DFT results

| crystal | space group | system | functional | remark | result | measured |
|---|---|---|---|---|---|---|
| monoclinic Hf3TiSe6Te2 | P2/m, monoclinic | neutral vacancy on the Te sublattice (V_Te), 24-atom cell, from the pure elements | r2SCAN+D3(BJ) | - | formation energy 3.14 eV | - |
| trigonal barium titanium selenide | P3m1, trigonal | - | MS2 | - | computed smallest direct gap 0.893 eV | BaTiSe3 (P31c): band gap = 0.2 eV (lowest absorption edge in polarised infrared transmission) |
| monoclinic ThTlTe2Br | P21/m, monoclinic | (010) face, 8.9 Å film | r²SCAN | - | mean distance to the nearest neighbour 2.935 Å; distance between the film's outermost nuclei 10.55 Å; shortest distance between two atoms 2.751 Å | - |
| trigonal Zr4Sn2CN | P-3m1, trigonal | (11-20) face, 8.3 Å film | LDA | doubtful: it includes the strain energy of another functional's geometry | surface energy 2.00 J/m² | - |
| In5GaAs2Sb4 | Pm | - | BEEF-vdW | - | density of states within about 0.4 eV of the Fermi level 0.495 states/eV per atom | - |
| LiBa2GaS4 | P21/m | As substituting for S (site 1 of 3), 1 in 16 | HSE | - | computed widest gap near the Fermi level 1.351 eV; computed gap between filled and empty levels 1.351 eV; net spin moment of the cell 1 μB; largest spin moment on one atom 0.405 μB | undoped LiBa2GaS4 (P21/m): band gap = 3.54 eV (diffuse reflectance) |
| rhombohedral Ba3CaNi | R-3m, rhombohedral | Fe at the Ni position (Fe_Ni), 1 in 7 | GGA-PBEsol | - | substitution energy 1.68 eV | - |
| tetragonal BaAg3In4 | P4/mmm, tetragonal | Al at the In position (Al_In), 12.5% Al | r²SCAN | - | density of states within about 0.4 eV of the Fermi level 0.449 states/eV per atom | - |
| indium vanadate-I | - | Al at the In position (Al_In) (site 1 of 2), 1 in 4 | EV93 | - | computed widest gap near the Fermi level 3.014 eV; computed gap between filled and empty levels 3.014 eV | - |
| hexagonal Na3Ca3AlP4 | P63mc, hexagonal | neutral P self-interstitial (P_i), 44-atom cell | TASK | - | net spin moment of the cell 1 μB; largest spin moment on one atom 0.251 μB | - |
| monoclinic Ag3Al | C2/m, monoclinic | - | HSEsol | - | density of states within about 0.4 eV of the Fermi level 0.242 states/eV per atom | - |
| monoclinic Ti5Ta5W2 | C2/m, monoclinic | neutral antisite Ta on the Ti sublattice (Ta_Ti) (next to 6 Ta, 4 Ti and 4 W), 36-atom cell, from the pure elements | r2SCAN+SOC | doubtful: it includes the strain energy of another functional's geometry | formation energy -0.15 eV | - |
| LiNbO3-type MgTiO3 | R3c | Te substituting for Mg, 1 in 8 | BEEF-vdW | - | substitution energy 7.94 eV | - |
| triclinic Pt5Ni6 | P1, triclinic | neutral antisite Pt on the Ni sublattice (Pt_Ni) (site 5 of 6), 33-atom cell | GGA-PBEsol | - | mean outward shift of the defect site's first shell of neighbours 0.038 Å; largest shift of a host atom 0.083 Å | - |
| orthorhombic copper(I) telluride | Cmcm, orthorhombic | atomically thin sheet, 1 layer | r2SCAN+D3(BJ) | - | work function 4.31 eV | - |
| Co3NiAs3S5 | R3 | Cu substituting for Co, 1 in 6 | r²SCAN | - | lattice constant a 7.923 Å; lattice constant c 9.702 Å; mean distance from the doped site to its 6 nearest neighbours 2.429 Å; change in volume per atom 2.300 % | - |
| orthorhombic AgNbSe3 | Cmcm, orthorhombic | (100) face, 5.2 Å film | r2SCAN+SOC | doubtful: it includes the strain energy of another functional's geometry | surface energy 0.90 J/m² | - |
| tetragonal BaMnP | P4/nmm, tetragonal | (100) face, 7.5 Å film | SevenNet-l3i5 (machine-learned potential) | - | surface energy 0.32 J/m² | - |
| monoclinic MgSc2ZrO | P2/m, monoclinic | - | GGA-PBEsol | - | density of states within about 0.4 eV of the Fermi level 0.637 states/eV per atom | - |
| Ta10Nb | C2/m | (001) surface, 21.3 Å film | r²SCAN | - | mean distance to the nearest neighbour 2.806 Å; distance between the film's outermost nuclei 20.36 Å; shortest distance between two atoms 2.698 Å | - |
| tetragonal LuCo2Ge2 | I4/mmm, tetragonal | (100) face, 3.9 Å film | GGA-PBEsol | - | density of states within about 0.2 eV of the Fermi level 0.995 states/eV per atom | - |
| BaRh2In | R-3m | (11-20) surface, 4.6 Å film | GGA-PBEsol | - | surface energy 1.05 J/m² | - |
| monoclinic Ba8CuGa2 | C2/m, monoclinic | - | PET-OMat-S (machine-learned potential) | - | formation energy -0.10 eV per atom | - |
| Pt3Cu | - | slab cut parallel to the (110) plane, about 10 Å thick ({100} on the underlying cubic axes), with Ni for the outermost Pt | HSE | - | computed band gap 0.00 eV | - |
| MoV3S8 | P1 | As substituting for S (site 5 of 8), 1 in 16 | LDA | - | density of states within about 0.4 eV of the Fermi level 0.620 states/eV per atom; spin polarisation near the Fermi level -4.10 %; net spin moment of the cell 3.138 μB; largest spin moment on one atom 0.896 μB | - |
| monoclinic InTeS | P21/c, monoclinic | - | r²SCAN | - | shortest distance between two atoms 2.576 Å | - |
| triclinic Sn2Ge5 | P-1, triclinic | P at the Ge position (P_Ge) (site 2 of 5), 1 in 20 | GGA-PBEsol | - | density of states within about 0.4 eV of the Fermi level 0.165 states/eV per atom | - |
| cubic LaYAg2 | Fm-3m, cubic | (110) face, 7.8 Å film | r²SCAN | - | work function 3.04 eV | - |
| NiSi | Pmmn | Pd substituting for Ni, 1 in 16 | LDA | - | density of states within about 0.4 eV of the Fermi level 0.289 states/eV per atom | - |
| triclinic Ge4TeS3Se4 | P1, triclinic | - | rev-vdW-DF2 | - | volume 27.1 Å³ per atom | - |
| InSe3 | P1 | sheet, 1 layer | r2SCAN+D3(BJ) | - | formation energy -0.28 eV per atom | - |
| orthorhombic HgZnSSe | P2221, orthorhombic | (110) face, 12.2 Å film | HISS | - | electron affinity 4.20 eV | - |